{"formula": "Al4P2AsSb", "sg": "Cm", "case": "+1.5% [010] uniaxial strain", "xc": "PET-OMAD-S (machine-learned potential)", "energy relative to the unstrained cell [meV/atom]": 1.283, "uniaxial stress, positive in tension [GPa]": 1.248}
{"formula": "AlNi", "sg": "R-3m", "case": "+3% biaxial strain parallel to (0001)", "xc": "PET-MAD-S 1.6 (machine-learned potential)", "volume [Å³ per atom]": 12.7, "experiment": "unstrained AlNi (Pm-3m): volume = 11.96 Å³/atom (diffraction)"}
{"formula": "AuCuSn2", "sg": "P-3m1", "xc": "PET-OMAD-S (machine-learned potential)", "remark": "without LO-TO splitting", "top optical phonon [cm⁻¹]": 209}
{"formula": "orthorhombic PtSi", "sg": "Pnma", "case": "+1.5% uniaxial strain along [100]", "xc": "MACE-MPA-0 (machine-learned potential)", "volume [Å³ per atom]": 15.3, "experiment": "unstrained PtSi (Pnma): volume = 14.79 Å³/atom (diffraction)"}
{"formula": "Ga3AlP3Sb", "sg": "P3m1", "xc": "SCAN", "volume [Å³ per atom]": 22.4}
{"formula": "ordered Cs0.5Na0.5F", "sg": "P4/mmm", "xc": "PBE+D3", "lowest optical phonon at the zone centre (negative if imaginary) [cm⁻¹]": -140.8}
{"formula": "K3Cl2Br", "sg": "P-3m1", "case": "+2% biaxial strain parallel to (0001)", "xc": "LDA (VWN)", "mean electron mass [electron masses]": 0.36}
{"formula": "lonsdaleite (carbon)", "sg": "P6_3/mmc", "case": "-3% biaxial strain parallel to (10-10)", "xc": "DFT-PBE", "lattice constant c [Å]": 4.055, "density [g/cm³]": 3.702, "mean distance to the nearest neighbour [Å]": 1.509, "shortest distance from C to its first shell of neighbours [Å]": 1.509, "longest distance from C to its first shell of neighbours [Å]": 1.536, "strain normal to the (10-10) plane [%]": 0.305, "experiment": "unstrained C (P63/mmc): a = 2.52, c = 4.12 Å (diffraction); unstrained C (phase not stated): density = 2200 kg/m³ (293 K, solid carbon)"}
{"formula": "As2Te", "sg": "Cmce", "case": "under 6 GPa", "xc": "DFT-PBEsol", "lattice constant a [Å]": 3.968, "lattice constant b [Å]": 12.12, "lattice constant c [Å]": 10.57, "density [g/cm³]": 7.247, "mean distance to the nearest neighbour [Å]": 2.588, "mean distance from the As site to its 9 nearest neighbours [Å]": 3.013}
{"formula": "Ga2AlAs2Sb", "sg": "Cm", "case": "+0.75% shear strain between [001] and [010]", "xc": "HSE06@PBE", "calculated smallest direct gap [eV]": 0.689}
{"formula": "BaNCSCl", "sg": "P2_1/m", "case": "+3% [010] uniaxial strain", "xc": "HSE06@PBE", "calculated band gap [eV]": 5.30}
{"formula": "orthorhombic zinc silicon nitride", "case": "+1% [100] uniaxial strain", "xc": "optB88-vdW", "volume [Å³ per atom]": 10.6}
{"formula": "ordered AlSe0.5S0.5", "case": "two-dimensional (2D) nanosheet, biaxial strain ε∥ = +1.5%", "xc": "RPBE", "electron affinity [eV]": 3.85}
{"formula": "ordered Hf0.5Zr0.5O2", "sg": "Pc", "case": "-1% biaxial strain parallel to (001)", "xc": "DFT-HSE06", "calculated smallest direct gap [eV]": 5.914}
{"formula": "CrB-type strontium monosilicide", "xc": "DFT-PBE", "density of states within about 0.2 eV of the Fermi level [states/eV per atom]": 0.377, "Drude plasma energy (mean over directions) [eV]": 2.505, "resistivity times mean free path, ρλ (mean over directions) [10⁻¹⁶ Ω m²]": 35.89}
{"formula": "Fe2PtNi", "sg": "Cmmm", "case": "-2% biaxial strain in the (010) plane", "xc": "DFT-PBE", "net moment [μB per atom]": 1.57}
{"formula": "RhCu", "sg": "P-6m2", "case": "+1% biaxial strain in the (0001) plane", "xc": "DFT-PBEsol", "density of states within about 0.2 eV of the Fermi level [states/eV per atom]": 1.382, "mean Fermi velocity [10⁵ m/s]": 2.707, "spin polarisation near the Fermi level [%]": -12.78, "largest spin moment on one atom [μB]": 0.234, "energy relative to the unstrained cell [meV/atom]": 2.942, "mean in-plane stress, positive in tension [GPa]": 4.098}
{"formula": "La2CoAlO6", "sg": "P4/mmm", "case": "(100) plane strained biaxially by +2%, remaining dimensions unchanged", "xc": "DFT-PBE", "mean distance to the nearest neighbour [Å]": 2.082, "shortest distance from Al to its first shell of neighbours [Å]": 1.918, "longest distance from Al to its first shell of neighbours [Å]": 1.950}
{"formula": "scandium nitride (ScN)", "sg": "P6_3/mmc", "case": "+1.5% biaxial strain parallel to (0001)", "xc": "DFT (LDA)", "remark": "doubtful: the gap is so narrow that the bands may be inverted", "mean electron mass [electron masses]": 0.32}
{"formula": "B2 FeCo", "xc": "DFT-PBE", "density [g/cm³]": 8.308, "mean distance to the nearest neighbour [Å]": 2.461, "lattice constant a [Å]": 2.841, "mean distance from the Fe site to its 8 nearest neighbours [Å]": 2.461, "experiment": "density = 8.2 g/cm³ (wairauite), a = 2.857 Å (CsCl type)"}
{"formula": "YNbO4", "sg": "P-4m2", "xc": "DFT-PBEsol", "remark": "doubtful", "mean electron mass [electron masses]": 0.60}
{"formula": "NbWS4", "sg": "P-6m2", "case": "+1% biaxial strain in the (0001) plane, other dimensions held", "xc": "DFT (LDA)", "density of states within about 0.2 eV of the Fermi level [states/eV per atom]": 0.422, "energy relative to the unstrained cell [meV/atom]": 2.904, "mean in-plane stress, positive in tension [GPa]": 2.758}
{"formula": "SnMgSiGeN4", "sg": "Cm", "xc": "DFT (LDA)", "mean electron mass [electron masses]": 0.53}
{"formula": "ordered In0.5Ga0.5S", "sg": "R3m", "xc": "SevenNet-0+D3(BJ) (machine-learned potential)", "elastic constant C44 [GPa]": 9.13}
{"formula": "SrSnMoO6", "sg": "P312", "xc": "DFT-r2SCAN", "volume [Å³ per atom]": 14.5}
{"formula": "Co3NiSi8", "sg": "R-3m", "case": "-1% biaxial strain parallel to (10-10)", "xc": "DFT-PBE", "lattice constant a [Å]": 3.811, "lattice constant c [Å]": 36.89, "density [g/cm³]": 4.990, "mean distance to the nearest neighbour [Å]": 2.291, "shortest distance from Co to its first shell of neighbours [Å]": 2.266, "longest distance from Co to its first shell of neighbours [Å]": 2.336}
{"formula": "SrPbF4", "sg": "P4/mmm", "xc": "DFT-HSE06", "calculated band gap [eV]": 5.63}
{"formula": "cubic barium stannate", "sg": "Pm-3m", "case": "+2.4% biaxial strain parallel to (110)", "xc": "DFT-PBE", "remark": "without LO-TO splitting", "top optical phonon [cm⁻¹]": 548, "experiment": "BaSnO3 (cubic perovskite, Pm-3m): highest zone-centre phonon = 723 cm⁻¹ (single crystal, LO3 mode, flux-grown, far-IR spectroscopy)"}
{"formula": "TlSnF3", "sg": "Pm-3m", "case": "under 4.5 GPa", "xc": "DFT-PBEsol", "lattice constant a [Å]": 4.508, "density [g/cm³]": 6.891, "mean distance to the nearest neighbour [Å]": 2.441, "shortest distance from Sn to its first shell of neighbours [Å]": 2.254, "longest distance from Sn to its first shell of neighbours [Å]": 2.254, "change in volume [%]": -7.962}
{"formula": "AlBNAs", "sg": "Pmm2", "case": "under 4 GPa", "xc": "DFT-PBEsol", "density of states within about 0.2 eV of the Fermi level [states/eV per atom]": 0.195, "mean Fermi velocity [10⁵ m/s]": 8.429}
{"formula": "MoSTe", "sg": "P3m1", "case": "+1% biaxial strain parallel to (0001)", "xc": "r2SCAN+rVV10", "density of states within about 0.4 eV of the Fermi level [states/eV per atom]": 0.089}
{"formula": "zirconium germanate (ZrGeO4)", "sg": "P4/nbm", "xc": "HSE03", "calculated smallest direct gap [eV]": 5.138}